Simulation summary

With PET-OMat-S (machine-learned potential), we obtain for rhombohedral AlFe₃O₆ (R3, #146) (remark: without LO-TO splitting) a top zone-centre optical mode of 649 1/cm. Calculations on rhombohedral Al₂RhTi (R-3m, #166) with PET-OMat-S (machine-learned potential) (remark: without LO-TO splitting) yield a top zone-centre optical mode of 337 1/cm. Calculations on L10 CuNi (P4/mmm) with PET-MAD-S 1.6 (machine-learned potential) (remark: without LO-TO splitting) yield a top zone-centre optical mode of 290 1/cm. Calculations on hexagonal Cl₃La (P6₃/m, #176) ((0001) biaxial strain, ε = -0.8%) with DFT (PBE) (remark: without LO-TO splitting) yield a top zone-centre optical mode of 243 1/cm. In experiments on unstrained Cl3La (P63/m), the highest zone-centre phonon is 217 cm⁻¹ (Raman scattering). Calculations on InGaN2 (R3m) with DFT (r2SCAN) (remark: without LO-TO splitting) yield a top zone-centre optical mode of 663 1/cm. Calculations on orthorhombic ordered Cd₀.₅Zn₀.₅Se₀.₅Te₀.₅ (Pmm2, #25) ((001) biaxial strain, ε = +2%) with PET-MAD-S 1.6 (machine-learned potential) (remark: without LO-TO splitting) yield a top zone-centre optical mode of 180 1/cm. Calculations on SnSi2Ge3 (Imm2) (-2% uniaxial strain along [010]) with SevenNet-l3i5 (machine-learned potential) (remark: without LO-TO splitting) yield a top zone-centre optical mode of 351 1/cm. With r2SCAN+D3(BJ), we obtain for cubic CRh₃Y (Pm-3m, #221) (remark: without LO-TO splitting) a top zone-centre optical mode of 339 1/cm. With DFT (PBE), we obtain for a nanosheet of HfSe₂ (uniaxial ΔL/L0 = +2.4% along the in-plane direction orthogonal to a shortest lattice vector) (remark: without LO-TO splitting) a top zone-centre optical mode of 218 1/cm. With DFT (PBEsol), we obtain for hexagonal ordered Si₀.₅Ge₀.₅ (P-6m2, #187) (-2% [11-20] uniaxial strain) (remark: without LO-TO splitting) a top zone-centre optical mode of 458 1/cm. In the lab, Si0.5Ge0.5 (diamond-type random alloy, Fd-3m) shows a highest zone-centre phonon of 490 cm⁻¹ (film, 300 K, Raman scattering). Calculations on trigonal ordered Mg₀.₅Zn₀.₅O (P3m1, #156) (+3% equibiaxial strain in (0001), other strain components zero) with DFT (PBE) (remark: without LO-TO splitting) yield a top zone-centre optical mode of 481 1/cm. With MACE-MPA-0 (machine-learned potential), we obtain for tetragonal ordered Mg₀.₂₅Hg₀.₇₅Se₀.₂₅Te₀.₇₅ (P4/mmm, #123) (remark: without LO-TO splitting) a top zone-centre optical mode of 133 1/cm. Calculations on anatase TiO2 (I41/amd) (-3% biaxial strain in the (110) plane) with DFT (PBEsol) (remark: without LO-TO splitting) yield a top zone-centre optical mode of 643 1/cm. Measurements on unstrained TiO2 (anatase, I41/amd) find a highest zone-centre phonon of 639 cm⁻¹ (powder, Raman). With PET-OMAD-S (machine-learned potential), we obtain for monoclinic NbO₅Ta (Pm, #6) (remark: without LO-TO splitting) a top zone-centre optical mode of 803 1/cm. With DFT (r2SCAN), we obtain for B20 CoGe (P213) (remark: without LO-TO splitting) a top zone-centre optical mode of 299 1/cm. With DFT (PBEsol), we obtain for cubic BGaK₂O₄ (F-43m, #216) (under an applied pressure of 5 GPa) (remark: without LO-TO splitting) a top zone-centre optical mode of 1079 1/cm. Calculations on trigonal BGe₂Ta (P3m1, #156) with DFT (r2SCAN) (remark: without LO-TO splitting) yield a top zone-centre optical mode of 561 1/cm. With Stillinger-Weber (force field), we obtain for tetragonal ordered HgSe₀.₄Te₀.₆ (I-4m2, #119) (remark: without LO-TO splitting) a top zone-centre optical mode of 204 1/cm. Calculations on cubic LaAlO3 (Pm-3m) (+1.5% biaxial strain in the (001) plane) with BLYP+D4 (remark: without LO-TO splitting) yield a top zone-centre optical mode of 685 1/cm. With DFT (PBE), we obtain for WMo (Cmmm) (+1.5% uniaxial strain along [001], other dimensions held) (remark: without LO-TO splitting) a top zone-centre optical mode of 230 1/cm. Calculations on tetragonal CaLiSb (P4/nmm, #129) with DFT (r2SCAN) (remark: without LO-TO splitting) yield a top zone-centre optical mode of 375 1/cm. With DFT (LDA), we obtain for orthorhombic BN (Fmm2, #42) ((010) biaxial strain, ε = +1.5%) (remark: without LO-TO splitting) a top zone-centre optical mode of 1334 1/cm. As measured, unstrained BN (hexagonal, AA' stacking, P63/mmc) has a highest zone-centre phonon of 1366 cm⁻¹ (Raman spectroscopy). Calculations on 1T-PtSe₂ (P-3m1, #164) (+2% [0001] uniaxial strain) with PBE+D3(BJ) (remark: without LO-TO splitting) yield a top zone-centre optical mode of 217 1/cm. With DFT (PBEsol), we obtain for orthorhombic ordered Ba₀.₅Sr₀.₅TiO₃ (Amm2, #38) (remark: without LO-TO splitting) a top zone-centre optical mode of 715 1/cm.